{"compound": "barium niobium hafnium oxide (Ba3Nb2HfO9)", "space_group": "P-3m1", "method": "SCAN", "density of states within about 0.4 eV of the Fermi level [states/eV per atom]": 0.244}
{"compound": "LiSr2AuO4", "space_group": "P4/mmm", "method": "HSE06 hybrid DFT", "formation energy [eV per atom]": -1.9}
{"compound": "Ta-W compound Ta11W", "space_group": "Cmmm", "system": "(001) biaxial strain, ε = +4.5%", "method": "BEEF-vdW", "density of states within about 0.4 eV of the Fermi level [states/eV per atom]": 1.274}
{"compound": "ordered Ba0.5Sr0.5O", "space_group": "P-6m2", "system": "[11-20] axis strained uniaxially by -1%", "method": "DFT (PBEsol)", "volume [Å³ per atom]": 18}
{"compound": "kesterite Cu2ZnSnSe4", "space_group": "I-4", "system": "-3% uniaxial strain along [100]", "method": "r2SCAN0", "calculated band gap [eV]": 1.5, "experiment": "unstrained Cu2ZnSnSe4 (I-4): band gap = 0.98 eV (powder, diffuse reflectance)"}
{"compound": "CuBa2O2ClBr", "space_group": "I4mm", "method": "MACE-MPA-0 (machine-learned potential)", "shear modulus (Hill average) [GPa]": 23.22, "Young's modulus (Hill average) [GPa]": 58.97, "elastic constant C11 [GPa]": 96.17, "elastic constant C12 [GPa]": 45.20, "elastic constant C13 [GPa]": 29.49, "elastic constant C33 [GPa]": 38.13}
{"compound": "LiRbTeBr4Cl2", "space_group": "C2", "method": "DFT (PBEsol)", "volume [Å³ per atom]": 34}
{"compound": "Sc8Te3Se9", "space_group": "C2", "system": "+4.5% biaxial strain in the (010) plane, other dimensions held", "method": "DFT (PBEsol)", "energy relative to the unstrained cell [meV/atom]": 31.31, "mean in-plane stress, positive in tension [GPa]": 4.271}
{"compound": "Al2GeS", "space_group": "I-42d", "system": "external pressure of 4 GPa", "method": "SCAN", "volume [Å³ per atom]": 21}
{"compound": "Hf3S4SeTe", "space_group": "P3m1", "method": "LAK", "density of states within about 0.2 eV of the Fermi level [states/eV per atom]": 0.189}
{"compound": "Cd2Zn3Se3Te2", "space_group": "R3m", "system": "at 1 GPa", "method": "GW (G₀W₀@r2SCAN)", "calculated band gap [eV]": 1.0}
{"compound": "tin hafnium molybdenum sulfide (SnHfMoS6)", "space_group": "P3m1", "system": "external pressure of 6 GPa", "method": "rVV10", "density of states within about 0.2 eV of the Fermi level [states/eV per atom]": 0.220}
{"compound": "lanthanum rhodium platinum germanide (La2RhPt3Ge4)", "space_group": "P-4m2", "method": "BEEF-vdW", "remark": "doubtful: it includes the strain energy of another functional's geometry", "formation energy [eV per atom]": -0.9}
{"compound": "niobium hafnium boride (NbHfB2)", "space_group": "Amm2", "method": "OFR2", "volume [Å³ per atom]": 12}
{"compound": "sodium thallium indium iodide (Na2TlInI4)", "space_group": "Imma", "method": "r2SCAN meta-GGA", "volume [Å³ per atom]": 39}
{"compound": "La3Fe2N6", "space_group": "I4/mmm", "method": "PET-OMat-S (machine-learned potential)", "volume [Å³ per atom]": 13}